Simulation summary

| compound | space group | system | theory | remark | result | measured |
|---|---|---|---|---|---|---|
| Sr$_4$BiNTe | I4mm | - | r2SCAN+rVV10 | - | compression modulus 42 GPa | - |
| Mg2BiN | R-3m | - | r2SCAN meta-GGA | - | rigidity modulus 38 GPa; Young modulus 98 GPa | - |
| Y$_2$SiSe | I4$_1$/amd | temperature: 300, grain: 20, mass of: Si, mass: 79.0 | Boltzmann equation in r2SCAN, with Si's mass set to 79 | without scattering by electrons; metallic, and in good metals electrons carry most of the heat; the lattice part leaves out scattering by electrons, so may be too high | r2SCAN Boltzmann-transport lattice thermal conductivity κ$_{lat}$ at room temperature, averaged over x, y and z, with the mass of one element artificially changed 23.65 W/m-K; largest eigenvalue of κ$_{lat}$ (r2SCAN, phonon BTE, T = 300 K, one element's mass altered) 26.95 W/m-K; lowest directional κ$_L$ at room temperature (r2SCAN, phonon BTE, mass of one element altered) 17.04 W/m-K; κ$_L$,max/κ$_L$,min at room temperature (r²SCAN, BTE, mass of one element modified) 1.58; direction-averaged κ$_L$ at room temperature without isotope scattering (r2SCAN phonon BTE, modified atomic mass for one element) 25.25 W/m-K; a-axis lattice thermal conductivity κ$_{lat}$ at room temperature with mass substitution on one element (r2SCAN, phonon BTE) 26.95 W/m-K | - |
| Li$_6$TeO$_6$ | R$\bar{3}$ | - | r2SCAN meta-GGA | - | ΔE$_f$ -1.96 eV/atom | - |
| olivine-type Mn2SiS4 | Pnma | - | Boltzmann equation in r2SCAN | without scattering by spins | κ$_{ph}$ anisotropy ratio (max/min, 300 K, r2SCAN-BTE) 2.01; 300 K lattice thermal conductivity (LTC) in the lowest-κ direction from r2SCAN Boltzmann transport calculations 1.69 W/m-K; lattice thermal conductivity (κ$_{xx}$ + κ$_{yy}$ + κ$_{zz}$)/3 at room temperature (r2SCAN, BTE) 2.50 W/m-K; r²SCAN κ$_l$,avg at room temperature and grain size d = 50 nm 1.4 W/m-K | - |
| Na$_3$CoO$_3$ | P$\bar{1}$ | - | r2SCAN meta-GGA | - | volume 13.5 Å³/atom | volume 13.78 Å³/atom (diffraction) |
| Lu$_2$(CN$_2$)$_3$ | R$\bar{3}$c | - | HSE06 hybrid DFT | - | lattice thermal conductivity along the most conductive direction at room temperature from the Boltzmann transport equation with HSE06 5.53 W/m-K | - |
| spinel ZnRh$_2$O$_4$ | - | - | HSE06 hybrid DFT | - | volume 11.0 Å³/atom | volume 11.12 Å³/atom (diffraction) |
| Ca$_3$BiMn$_4$O$_{12}$ | Pm | - | r2SCAN meta-GGA | - | calculated band-gap energy 0.00 eV | - |
| CdSiN2 | Pna21 | - | strained cells' levels (r2SCAN, without spin-orbit coupling) | - | CBM deformation potential E$_{def}$ 4.4 eV | - |
| Ti$_5$CN$_4$ | R$\bar{3}$m | - | linear response in r2SCAN | - | total EPC strength 0.65 | - |
| CdGa4Sb4S | I-4 | - | r2SCAN meta-GGA | - | ρ$_{calc}$ 5.38 g/cc; E$_{coh}$ 2.80 eV/atom | - |